Crystal; Symmetry; Case; Method; Calculated band gap [eV]; experiment
27R-silicon carbide; -; under uniaxial strain of +2% in the [0001] direction, other dimensions fixed; r²SCAN; 2.31; unstrained SiC (4H, P63mc): band gap 3.27 eV (298 K)
8H-ZnS; P63mc; -3.6% biaxial strain in the (10-10) plane; HISS; 4.00; unstrained ZnS (8H, P63mc): band gap 3.83 eV
GeSi₅N₈; F4̄3m, no. 216; -; HSE06; 4.86; -
KAuBr₂; R3̄m, no. 166; -; DD-RSH-CAM+SOC; 6.58; -
LiZrPtIn; F4̄3m, no. 216; under biaxial strain of +1% in the (001) plane; DD-PBE0; 1.27; -
RbIrSe2; R3m; -; M11; 6.29; -
NiCuSb₂; P3̄m1, no. 164; -; SCAN+rVV10; 0.00; -
BeCN₂; I4̄m2, no. 119; under biaxial strain of +1.5% in the (001) plane; HSE06; 5.09; -
SrHfO3; Cmcm; -; evGW@r2SCAN; 5.31; SrHfO3 (cubic perovskite, Pm-3m): band gap 6.1 eV
In₂Al₃N₅; R3m, no. 160; external pressure of 15 GPa; HSE06; 2.29; -
CaZrGeO₅; C2/c, no. 15; under biaxial strain of -0.8% in the (001) plane; DD-RSH-CAM; 7.51; -
Sr₃Sc₂O₅S; P4/mmm, no. 123; -; PBEsol; 3.45; -
MgLu₂Ag; Fm3̄m, no. 225; -; r²SCAN; 0.00; -
La₄Pt₃O₈; I4/mmm, no. 139; at the lattice parameters of La₄Ni₃O₈; MGGAC; 0.00; -
half-Heusler ScPdSb; F4̄3m, no. 216; (001) plane strained biaxially by +1.5%, remaining dimensions unchanged; HSE12; 0.50; unstrained ScPdSb (F-43m): band gap 0.23 eV
WMo₃N₄; Cmm2, no. 35; -; PBEsol+SOC; 0.00; -
hafnium trisulfide; P2₁/m, no. 11; [010] axis strained uniaxially by -1.5%; HSE06+D3(BJ); 1.79; unstrained HfS3 (ZrSe3 type, P21/m): optical gap 1.95 eV (diffuse reflectance spectroscopy)
NaCl-type sodium bromide; -; -; HSE06; 5.34; band gap 7.1 eV
SnPbGe₄S₂Te₄; Cm, no. 8; -; DD-PBE0; 0.69; -
Mg₂SeTe; I4̄2d, no. 122; external pressure of 4.5 GPa; revTPSS; 2.85; -
LiKO; R3m, no. 160; -; HSE06; 3.34; -
Ga₃Al₂P₂Sb₃; R3m, no. 160; -; PBEsol; 0.21; -
Ca₃CdO₄; Cmmm, no. 65; -; HSE06; 4.19; -
Mg₃HfTi₂Ir₃Ga₃; Imm2, no. 44; -; PBEsol; 1.09; -